[AM05] PbCd2SSe2 (#164): lowest optical phonon at the zone centre (negative if imaginary) = 49.47 cm⁻¹
[optB86b-vdW] Ti3NbSi8 (#21): volume = 14.2 Å³ per atom
[revPBE] Sn3GeSi2N8 (Pm) (remark: doubtful: it includes the strain energy of another functional's geometry): formation energy = 0.01 eV per atom
[DFT-PBE] Ag2In (P63/mmc), at 2.5 GPa: density of states within about 0.2 eV of the Fermi level = 0.245 states/eV per atom
[DFT-PBEsol] antifluorite magnesium plumbide, -1% uniaxial deformation along [110]: density of states within about 0.2 eV of the Fermi level = 0.099 states/eV per atom, energy relative to the unstrained cell = 0.467 meV/atom, uniaxial stress, positive in tension = -0.578 GPa
[DFT-PBE] Pb2TiSnO6 (#25): lattice constant a = 4.023 Å, lattice constant b = 7.982 Å, lattice constant c = 4.311 Å, density = 8.120 g/cm³, mean distance to the nearest neighbour = 2.061 Å
[DFT-PBEsol] Ge3Si (P-4m2), +4.5% shear strain between [100] and [001]: energy relative to the unstrained cell = 8.832 meV/atom, shear stress = 2.786 GPa
[DFT-PBE] BaSrZr2S6 (#187): formation energy = -1.77 eV per atom
[DFT-PBEsol] InAlPSb (#160), +2% uniaxial deformation along [11-20]: volume = 27.3 Å³ per atom
[SevenNet-l3i5+D3(BJ) (machine-learned potential)] Li2MgNb2O7 (#139): volume = 11.7 Å³ per atom
[DFT-PBE] InAl3O6 (R3): mean electron effective mass = 0.35 electron masses
[DFT-PBE] In2Al2P3As (#160), (0001)-plane biaxial strain: -3.6%, cell clamped out of plane: hole mass (harmonic mean over directions) = 0.247 m_e, energy relative to the unstrained cell = 34.99 meV/atom, mean in-plane stress, positive in tension = -6.910 GPa
[PBE+D3(BJ)] ordered ZrS1.5Se0.5 (#156): formation energy = -1.41 eV per atom
[DFT-PBE] Cr2TeO6 (P42/mnm), -0.75% biaxial strain in the (001) plane (remark: not the ground state): volume = 10.6 Å³ per atom [measured: unstrained Cr2TeO6 (P42/mnm): volume 10.35 Å³/atom (diffraction)]
[DFT-PBE] LuNiFeO4 (#160), +2.4% isotropic strain within the (0001) plane (remark: doubtful): net magnetic moment = 0.74 μB per atom
[PET-MAD-S 1.6 (machine-learned potential)] ScGaAl4N6 (#8): volume = 11.2 Å³ per atom